Computed values

ordered Mg$_{0.5}$Zn$_{0.5}$S in P$\bar{4}$m2
functional: GW (G₀W₀@PBE)
theoretical minimum direct band gap: 4.002 eV

Au$_{3}$NaS$_{2}$ in C2/m, under 6 GPa
functional: r2SCAN
remark: doubtful: the gap is so narrow that the bands may be crossed or inverted
theoretical minimum direct band gap: 0.177 eV

Ag$_{2}$S in Cmcm, +1.2% isotropic strain within the (100) plane
functional: PBE
theoretical minimum direct band gap: 1.030 eV
experiment: unstrained Ag2S (P21/c): band gap = 1.1 eV

GaB$_{3}$N$_{2}$As$_{2}$ in Pmm2, under 8 GPa
functional: GW (G₀W₀@PBE)
theoretical minimum direct band gap: 0.807 eV

Pb$_{3}$Ba$_{3}$P$_{4}$S$_{16}$ in C2/m, at the lattice parameters of Ba$_{3}$Pb$_{3}$V$_{4}$S$_{16}$
functional: PBE
theoretical minimum direct band gap: 1.228 eV

CsKPtF6 in F-43m
functional: HSEsol
theoretical minimum direct band gap: 4.959 eV

NaBrF in I4/mmm
functional: r2SCAN
theoretical minimum direct band gap: 1.511 eV

SiO$_{2}$ in P6$_{4}$22
functional: LDA
theoretical minimum direct band gap: 5.633 eV
experiment: SiO2 (P42/mnm): optical gap = 8.75 eV (single crystal, 290 K, optical absorption threshold)

NbLi$_{6}$AsO$_{8}$ in P2, +1% uniaxial deformation along [010]
functional: GLLB-SC
theoretical minimum direct band gap: 5.766 eV

monoclinic In₄GaAlN₆ in Cm, monoclinic, -3.6% uniaxial strain along [100], other dimensions held
functional: HSE06@PBE
theoretical minimum direct band gap: 1.680 eV

tetragonal TiPbO$_{3}$ in P4mm, +2% isotropic strain within the (110) plane
functional: mBJ
theoretical minimum direct band gap: 3.159 eV

InGaAlAs3 in P3m1
functional: HSE06
theoretical minimum direct band gap: 1.039 eV

WMoS4 in P-6m2, at 4 GPa
functional: LDA
theoretical minimum direct band gap: 1.584 eV
experiment: WMoS4 (alloy, P63/mmc) at ambient pressure: smallest direct gap = 1.85 eV (photoluminescence)

GeTi3O8 in Cmmm
functional: r2SCAN+rVV10
theoretical minimum direct band gap: 1.853 eV

ZnBe$_{3}$O$_{4}$ in I$\bar{4}$2m, +1.5% isotropic strain within the (001) plane
functional: PBE0@PBE
theoretical minimum direct band gap: 7.012 eV

PtRb$_{2}$I$_{6}$ in Fm$\bar{3}$m, +1.5% isotropic strain within the (001) plane
functional: WC
theoretical minimum direct band gap: 0.376 eV
experiment: unstrained PtRb2I6 (Fm-3m): band gap = 1.33 eV (powder)

hexagonal La2O3 in P-3m1
functional: GW (G₀W₀@PBE)
theoretical minimum direct band gap: 5.521 eV
experiment: La2O3 (C-form, Ia-3): optical gap = 5.6 eV (film, onset of strong absorption, UV absorption edge)

ordered GaAs$_{0.25}$P$_{0.75}$ in P$\bar{4}$3m, +1.2% uniaxial deformation along [110]
functional: HSE06@PBE
theoretical minimum direct band gap: 1.836 eV

Al2PSb in P3m1, -1% uniaxial strain along [11-20]
functional: GW (G₀W₀@PBE)
theoretical minimum direct band gap: 0.989 eV

YSi$_{2}$NbO$_{8}$ in I$\bar{4}$
functional: PBE0
theoretical minimum direct band gap: 5.029 eV

4H-PbI$_{2}$
functional: GLLB-SC
theoretical minimum direct band gap: 3.700 eV
experiment: PbI2 (P63mc): band gap = 2.54 eV (nanostructure, 6 nm, 4 K, band-edge exciton photoluminescence peak wavelength)

ordered Sc$_{0.5}$In$_{0.5}$N in R$\bar{3}$m, +1.5% uniaxial deformation along [1$\bar{1}$00]
functional: HSE06+D3(BJ)
theoretical minimum direct band gap: 3.321 eV

ordered Ge$_{0.125}$Si$_{0.875}$C in P3m1, +2.25% shear deformation between [1$\bar{1}$00] and [0001]
functional: HSE06@PBE
theoretical minimum direct band gap: 4.329 eV

ordered MgSn$_{0.5}$Ge$_{0.5}$N$_{2}$ in Pc, +1.5% isotropic strain within the (100) plane
functional: HSE06@PBE
theoretical minimum direct band gap: 2.615 eV

ScGaAl2N4 in Pm, +1.5% uniaxial strain along [010]
functional: PBE
theoretical minimum direct band gap: 3.165 eV

NbLaO$_{4}$ in Cmmm
functional: HSE06@PBE
theoretical minimum direct band gap: 4.454 eV
experiment: NbLaO4 (monoclinic fergusonite, C2/c): band gap = 4.35 eV (powder, UV-vis diffuse reflectance)

Bi$_{5}$SbTe$_{9}$, two-dimensional crystal
functional: HSE06@PBE
theoretical minimum direct band gap: 1.567 eV

TiGeO$_{4}$ in P$\bar{4}$m2, under 4 GPa
functional: mBJ
theoretical minimum direct band gap: 3.793 eV

ordered Hf$_{0.75}$Zr$_{0.25}$S$_{2}$ in C2/m, +2% uniaxial deformation along [001]
functional: rev-vdW-DF2
theoretical minimum direct band gap: 0.870 eV

ordered W$_{0.25}$Mo$_{0.75}$STe in Pm, ε$_{biax}$ = +3% in the (001) plane, all other strains zero
functional: HSE06@PBE
theoretical minimum direct band gap: 1.544 eV

SnPb$_{2}$Se$_{2}$Te in P3m1, under 1.5 GPa
functional: HSE06@PBE
theoretical minimum direct band gap: 0.453 eV

ordered Sc$_{0.75}$In$_{0.25}$N in Cmmm, ε$_{biax}$ = +2.4% in the (001) plane, all other strains zero
functional: LDA
theoretical minimum direct band gap: 0.578 eV